DFT results

TPSS run on rock-salt scandium monophosphide finished: average DOS within approximately ±0.2 eV of the Fermi level = 0.120 states/eV per atom
r2SCAN+D3(BJ) run on SiCl3 (space group No. 148), applied [1-100]–[11-20] shear of +0.75% finished: computed Eg = 5.51 eV
r2SCAN+D3(BJ) run on C9H5N (space group No. 2) (remark: without LO-TO splitting) finished: highest optical phonon frequency at Γ = 3212 cm^-1
HSE06 run on beta-CuCNS (space group R3m) finished: volume = 18.1 Å³/atom [expt.: CuCNS (Pbca): volume = 16.53 Å³/atom (diffraction)]
evGW0@r2SCAN run on lead tin mercury sulfide (Pb3SnHgS5) (space group No. 160) finished: computed direct gap Eg,dir = 0.690 eV
mTASK run on Hf3TeS5 (space group No. 157) finished: computed Eg = 1.67 eV
PBEsol run on Ru-Pt-Ni-Al compound RuPtNi3Al5 (space group No. 99) finished: volume = 12.6 Å³/atom
HSE06+BSE run on cubic calcium difluoride, biaxially strained by +1.5% in the (110) plane finished: lowest direct exciton binding energy = 1.336 eV, lowest dipole-allowed exciton energy = 8.106 eV, n at 589 nm including e–h interaction = 1.567 [expt.: unstrained CaF2 (Fm-3m): exciton binding energy = 1 eV (single crystal, from exciton peak to conduction band bottom, spectra accuracy about 0.6 eV, X-ray emission/quantum yield spectra), refractive index = 1.43 (mean index)]
vdW-DF-cx run on Ni3Ir2Co5 (space group P3m1) (remark: doubtful: it includes the strain energy of another functional's geometry) finished: E_f = 0.08 eV per atom
PBEsol run on Rb3ReH6 (space group Fm-3m) finished: E_f = -0.05 eV per atom
r2SCAN run on K3BrI2 (space group No. 44) finished: computed direct gap Eg,dir = 4.363 eV
PBEsol run on SrCuSeF (space group No. 129), biaxially strained by +1.5% in the (001) plane finished: median optical excitation energy = 5.049 eV, strain energy Es = 2.276 meV per atom, average in-plane stress (σxx + σyy)/2 (tensile > 0) = 1.470 GPa
r2SCAN run on Ag-In compound AgIn5 (space group No. 65), biaxially strained by +1.6% in the (100) plane finished: volume = 24.7 Å³/atom
PBEsol run on D019 Fe3Ga (space group No. 194), FM configuration finished: average DOS within approximately ±0.2 eV of the Fermi level = 0.782 states/eV per atom, near-EF spin polarization = 8.08 %, largest atomic spin magnetic moment = 2.132 μB [expt.: Fe3Ga (Fm-3m): ordered moment = 1.7 μB (for Fe)]
optB88-vdW run on LaGa2Si2 (space group P-3m1), on the lattice of LaAl2Si2 finished: average DOS within approximately ±0.2 eV of the Fermi level = 0.471 states/eV per atom
PBEsol run on Rh2Pt7 (space group Fmmm) finished: Debye characteristic temperature from elastic data = 293.4 K
HSE06 run on Ir-Pb compound IrPb (space group No. 63) finished: average DOS within approximately ±0.4 eV of the Fermi level = 0.334 states/eV per atom, Hill shear modulus = 51.52 GPa, polycrystalline Young's modulus (Hill) = 138.8 GPa, ν (Hill average) = 0.347, polycrystalline longitudinal sound velocity = 3.701 km/s, transverse elastic wave velocity in the polycrystal = 1.792 km/s
r2SCAN run on Pt-Pd compound Pt2Pd3 (space group No. 139) finished: single-crystal elastic constant C33 = 258.4 GPa, single-crystal elastic constant C44 = 66.65 GPa, ν (Hill average) = 0.391, polycrystalline longitudinal sound velocity = 4.293 km/s, transverse elastic wave velocity in the polycrystal = 1.816 km/s, Debye characteristic temperature from elastic data = 247.8 K
HSE06 run on Hg2PoTe (space group No. 123), ε_[110] = +1%, uniaxial finished: volume = 29.3 Å³/atom
PET-OMat-S (machine-learned potential) run on tantalum tungsten boride (Ta2WB6) (space group No. 166), ε_[11-20] = +2%, uniaxial finished: strain energy Es = 4.918 meV per atom, uniaxial stress (tension positive) = 8.606 GPa
WC run on CoPt3GeSi3 (space group No. 6), biaxially strained by -2.4% in the (010) plane finished: average DOS within approximately ±0.2 eV of the Fermi level = 0.273 states/eV per atom
BLYP run on barium cobalt arsenide (BaCo6As2) (space group No. 123) finished: computed Eg = 0.00 eV
r2SCAN run on Zn4Hg2S5Se (space group No. 156) finished: conduction-band effective mass = 0.10 m_e
MACE-MPA-0 (machine-learned potential) run on Pt-Fe-Ni compound PtFeNi4 (space group No. 47) finished: volume = 12.0 Å³/atom
PET-OMAD-S+D3(BJ) (machine-learned potential) run on Sb4TeSe3I4 (space group No. 156) finished: single-crystal elastic constant C44 = 16.16 GPa, ν (Hill average) = 0.290
MACE-MPA-0 (machine-learned potential) run on NdScOS2 (space group No. 129) finished: bulk elastic modulus = 80 GPa
PBEsol run on Hg3SeTe2 (space group Cc) finished: volume = 32.6 Å³/atom
HSE06@PBE run on HfGeSi2O8 (space group P3) finished: computed Eg = 6.43 eV
PBEsol run on beta-CeZnPO finished: E_f = -1.83 eV per atom
PBEsol run on calcium bismuth hafnium oxide (CaBi2HfO6) (space group No. 146) finished: conduction-band effective mass = 1.00 m_e
MS0 run on LuAuPd4 (space group F-43m) finished: volume = 16.6 Å³/atom
optB88-vdW run on lead cadmium selenide (PbCdSe2) (space group No. 123) finished: average DOS within approximately ±0.2 eV of the Fermi level = 0.529 states/eV per atom